Computed values

Compound  Symmetry  System  Method  Remark  Result  measured
LaAlTiO$_5$ (lanthanum aluminum titanium oxide)  #15  (001) in-plane biaxial strain of +1.5%  HSE06 hybrid DFT  doubtful  average electron effective mass 1.27 m_0  -
inverse Heusler Mn$_2$CoAl  -  +1.8% [110]/[001] shear strain  r2SCAN meta-GGA  -  highest spin moment of any atom 3.537 Bohr magnetons  -
alpha-GeS  -  -  vdW-DF2  -  computed smallest direct gap 1.657 eV  smallest direct gap 1.6 eV (single crystal, room-temperature absorption)
Co-Ni-Al compound Co$_3$NiAl$_6$  #38  -  DFT (PBEsol)  -  near-Fermi-level density of states (DOS, window half-width ≈ 0.2 eV) 0.483 states/eV per atom; spin polarisation near the Fermi level -3.35 %; highest spin moment of any atom 0.553 Bohr magnetons  -
AgPbSeF  P4/nmm  -  DFT (PBEsol)  -  atomic volume 19.5 Å³ per atom  -
C3Se8  P-1  -  HSE06+D3(BJ)  -  computed smallest direct gap 2.043 eV  -
Ga$_2$S$_3$ (gallium sulfide)  #8  -  DFT (PBEsol)  doubtful  directionally averaged hole effective mass (harmonic mean) 1.041 m_0  -
Pb2LaBiO6  C2/m  on the lattice of Ba2LaBiO6  r2SCAN meta-GGA  -  B$_0$ 67 GPa  -
Ba$_3$FeSn$_2$O$_9$ (barium iron tin oxide)  #164  +0.8% [11$\bar{2}$0] uniaxial strain  PBEsol+DMFT  -  computed bandgap 0.00 eV  -
Cu-Al compound Cu$_2$Al$_5$  #139  (100) biaxial strain, ε$_∥$ = -2.25%, ε$_⊥$ = 0  r2SCAN meta-GGA  -  near-Fermi-level density of states (DOS, window half-width ≈ 0.2 eV) 0.330 states/eV per atom; energy difference ΔE with respect to the unstrained lattice 12.47 meV per atom; average of the two in-plane principal stresses (tension taken as positive) -6.237 GPa  -
CaSnAs$_2$O$_8$  #12  -  r2SCAN meta-GGA  -  lattice parameter a 8.117 Å; unit cell dimension b 5.556 Å; lattice constant c 7.241 Å; crystallographic density D$_x$ 4.442 g/cm³; mean nearest-neighbor separation 1.771 Å; lattice parameter β (conventional cell) 91.54 degrees  -
Mo$_2$ZnN (molybdenum zinc nitride)  #194  -  DFT-LDA  -  near-Fermi-level density of states (DOS, window half-width ≈ 0.2 eV) 0.407 states/eV per atom  -
Ti-Zn-Sn compound Ti$_6$ZnSn  #123  -2% [001] uniaxial strain  vdW-DF3-opt1  -  near-Fermi-level density of states (DOS, window half-width ≈ 0.4 eV) 1.347 states/eV per atom  -
C10H8N2S2  P21/c  at 6 GPa  rVV10  -  directionally averaged hole effective mass (harmonic mean) 1.047 m_0  -
MgHg$_2$ZnTe$_4$ (magnesium mercury zinc telluride)  #160  -  r2SCAN meta-GGA  -  directionally averaged hole effective mass (harmonic mean) 0.144 m_0  -
CdPbAs2  Ama2  -  MACE-MPA-0 (machine-learned potential)  -  formation energy from the elements 0.04 eV atom⁻¹  -